{"compound": "orthorhombic K2Au4CdS4", "space_group": "Ibam, no. 72", "lab value": "volume 24.60 Å³/atom (diffraction)", "method": "PET-MAD-S 1.6 (machine-learned potential)", "volume per atom [A^3/atom]": 25}
{"compound": "tetragonal Ta5Ti2Ru7", "space_group": "P4/mmm, no. 123", "method": "PET-OMat-S (machine-learned potential)", "volume per atom [A^3/atom]": 16}
{"compound": "TiHf2S4Se2", "space_group": "P-3m1", "method": "PBE+D3(BJ)", "volume per atom [A^3/atom]": 21}
{"compound": "monoclinic ordered InGa0.5Al0.5O3", "space_group": "Cm, no. 8", "system": "(001) biaxial strain, ε = +2%", "method": "SevenNet-0 (machine-learned potential)", "volume per atom [A^3/atom]": 12}
{"compound": "cubic LiCdF3", "space_group": "Pm-3m, no. 221", "method": "DFT-LDA", "volume per atom [A^3/atom]": 16}
{"compound": "tetragonal ordered W0.75Mo0.25O3", "space_group": "P4mm, no. 99", "system": "(001) biaxial strain, ε = +2%", "method": "DFT (PBEsol)", "volume per atom [A^3/atom]": 14}
{"compound": "h-BN", "space_group": "P63/mmc", "lab value": "volume 9.04 Å³/atom (diffraction)", "method": "rVV10", "volume per atom [A^3/atom]": 9}
{"compound": "Fe2Pt3Ni3", "space_group": "P4mm", "system": "+2% uniaxial strain along [001]", "method": "DFT (PBEsol)", "remark": "doubtful", "volume per atom [A^3/atom]": 12}
{"compound": "orthorhombic SrCdOTe", "space_group": "Cmcm, no. 63", "method": "rev-vdW-DF2", "volume per atom [A^3/atom]": 24}
{"compound": "monoclinic B3N2P", "space_group": "Cm, no. 8", "system": "-2.4% uniaxial deformation along [010]", "method": "DFT (PBEsol)", "volume per atom [A^3/atom]": 7}
{"compound": "orthorhombic Ga2AlP3", "space_group": "Cmc21, no. 36", "method": "DFT (PBEsol)", "volume per atom [A^3/atom]": 20}
{"compound": "tetragonal ordered Ba0.5Sr0.5ZrO3", "space_group": "P4/mmm, no. 123", "system": "(001) biaxial strain, ε = +2.4%", "method": "PET-OMAD-S (machine-learned potential)", "volume per atom [A^3/atom]": 15}
{"compound": "WTi3Si4", "space_group": "Pmm2", "system": "at 8 GPa", "method": "DFT (PBEsol)", "volume per atom [A^3/atom]": 14}
{"compound": "tetragonal Co2TeO6", "space_group": "P42/mnm, no. 136", "method": "PBE+U", "volume per atom [A^3/atom]": 11}
{"compound": "rhombohedral ordered Sn0.4Si0.6", "space_group": "R3m, no. 160", "method": "DFT (PBE)", "volume per atom [A^3/atom]": 26}
{"compound": "MgZn2-type CaCd2", "method": "PET-OMat-S (machine-learned potential)", "volume per atom [A^3/atom]": 26}
{"compound": "tetragonal KLaZr2O6", "space_group": "I-42m, no. 121", "system": "(001) biaxial strain, ε = +0.8%", "method": "DFT (PBE)", "volume per atom [A^3/atom]": 14}
{"compound": "In2PbP2", "space_group": "Cmcm", "system": "+1.6% uniaxial strain along [100]", "method": "PET-OMat-S (machine-learned potential)", "volume per atom [A^3/atom]": 26}
{"compound": "wurtzite InSb", "lab value": "InSb (F-43m): volume 34.12 Å³/atom (diffraction)", "method": "SCAN", "volume per atom [A^3/atom]": 35}
{"compound": "cubic Co3NiSi8", "space_group": "Pm-3m, no. 221", "method": "DFT (PBE)", "volume per atom [A^3/atom]": 13}
{"compound": "cubic LiBiHfTiO6", "space_group": "F-43m, no. 216", "system": "at 12 GPa", "method": "DFT (PBEsol)", "volume per atom [A^3/atom]": 12}
{"compound": "cubic perovskite CsGeCl3", "method": "DFT (PBEsol)", "volume per atom [A^3/atom]": 28}
{"compound": "cubic AgCu2Sn", "space_group": "F-43m, no. 216", "method": "PET-OMat-S (machine-learned potential)", "volume per atom [A^3/atom]": 16}
{"compound": "MoP", "space_group": "P63/mmc", "lab value": "MoP (P-6m2): volume 14.35 Å³/atom (diffraction)", "method": "DFT (PBEsol)", "volume per atom [A^3/atom]": 14}
{"compound": "TiNiSi4", "space_group": "R-3m", "system": "+1% uniaxial strain along [11-20]", "method": "DFT-LDA", "volume per atom [A^3/atom]": 14}
{"compound": "monoclinic PtSTe", "space_group": "Cm, no. 8", "method": "PET-OMat-S (machine-learned potential)", "volume per atom [A^3/atom]": 22}
{"compound": "alpha-Ti", "space_group": "P63/mmc", "system": "+2.4% biaxial strain in the (0001) plane", "lab value": "unstrained Ti (P63/mmc): volume 17.64 Å³/atom (diffraction)", "method": "GFN1-xTB (tight binding)", "volume per atom [A^3/atom]": 19}
{"compound": "RbTlNiO2", "space_group": "Cccm", "method": "PBE+U", "volume per atom [A^3/atom]": 19}
{"compound": "Ta2CS", "space_group": "R-3m", "system": "-1.2% biaxial strain in the (10-10) plane", "method": "DFT (PBEsol)", "volume per atom [A^3/atom]": 13}
{"compound": "hexagonal VMoN2", "space_group": "P-6m2, no. 187", "method": "DFT (PBEsol)", "volume per atom [A^3/atom]": 9}
{"compound": "NbTa2O6", "space_group": "P-3m1", "system": "+2.4% biaxial strain in the (0001) plane", "method": "r2SCAN meta-GGA", "volume per atom [A^3/atom]": 10}
{"compound": "bcc Sn", "system": "at 0.5 GPa", "lab value": "Sn (I41/amd) at ambient pressure: volume 27.06 Å³/atom (298 K, diffraction)", "method": "DFT (PBE)", "volume per atom [A^3/atom]": 27}